Calculated properties

1. trigonal TiMoSi2C4 (P3m1), under an applied pressure of 8 GPa: HSE06 calculated band gap 0.00 eV
2. cubic Ba2HfPdO6 (Fm-3m): HSE06 calculated band gap 2.89 eV
3. monoclinic rhodium(III) bromide (C2/m): r²SCAN+rVV10 calculated band gap 1.42 eV
4. Ti6Ni4InGa (I4/mmm): r²SCAN calculated band gap 0.00 eV
5. Th3As4 (R-3m): PBEsol calculated band gap 0.00 eV [expt.: Th3As4 (I-43d): band gap = 0.43 eV (experimental value quoted from the Gmelin handbook)]
6. rhombohedral CaLaPTe (R3m): PBEsol calculated band gap 0.67 eV
7. rhombohedral BaSrCuGe (R3m): HISS calculated band gap 0.00 eV
8. cubic Rb2LiAlF6 (Fm-3m): r²SCAN calculated band gap 8.74 eV
9. trigonal barium disilicide (P-3m1), ε_biax = +1.5% in the (10-10) plane: HSEsol calculated band gap 0.00 eV [expt.: unstrained BaSi2 (phase not stated): band gap = 1.3 eV (indirect, approximate)]
10. monoclinic CaPd2Sn (C2/m): BEEF-vdW calculated band gap 0.00 eV
11. cubic Au2TiAl (Fm-3m): SCAN+rVV10 calculated band gap 0.00 eV
12. tetragonal BaPdTe (I41md): HSE06 calculated band gap 1.04 eV
13. B2 NiMn, under uniaxial strain of +0.8% in the [110] direction: HSE06 calculated band gap 0.00 eV [expt.: unstrained NiMn (L1_0, P4/mmm): band gap = 0 eV (a metal, no gap)]
14. tetragonal ScZrN2 (P4/mmm), under uniaxial strain of -0.5% in the [110] direction: PBEsol calculated band gap 0.00 eV
15. β-CuCNS (P63mc): DD-r²SCANH calculated band gap 3.82 eV [expt.: band gap = 3.6 eV]
16. hexagonal LaC8 (P6/mmm): N12-SX calculated band gap 0.00 eV